Simulation summary

YZnPO [R-3m], (11-20) surface, 9.6 Å film by PBEsol -> electron affinity 2.97 eV
NaAlGe [P4/nmm], (100) surface, 6.3 Å film by MACE-MPA-0 (machine-learned potential) -> surface energy 0.62 J/m2
InGaN2 [P3m1] by PBE+D4 -> calculated smallest direct gap 0.387 eV [expt.: In0.5Ga0.5N (alloy, wurtzite, P63mc): band gap = 1.75 eV (film, 295 K, optical absorption)]
SnGeO4 [Cmmm], (010) surface, 9.8 Å film by PBE (remark: doubtful: it includes the strain energy of another functional's geometry) -> surface energy 0.99 J/m2
4H-silicon carbide [P63mc], (10-10) surface, 8.0 Å film, hydrogen-capped by PBE+D3(BJ) -> ionization potential 4.90 eV
beta-tin nitride, neutral N vacancy (site 2 of 2), 28-atom cell by PBE (remark: doubtful) -> net spin moment of the cell 0.331 μB, largest spin moment on one atom 0.052 μB
Sn2Sb2Se5 [Cm], (010) surface, 5.9 Å film by HSEsol -> calculated smallest direct gap 1.802 eV
TlTaS3 [Pnma], (010) surface, 7.1 Å film by PBE -> surface energy 0.10 J/m2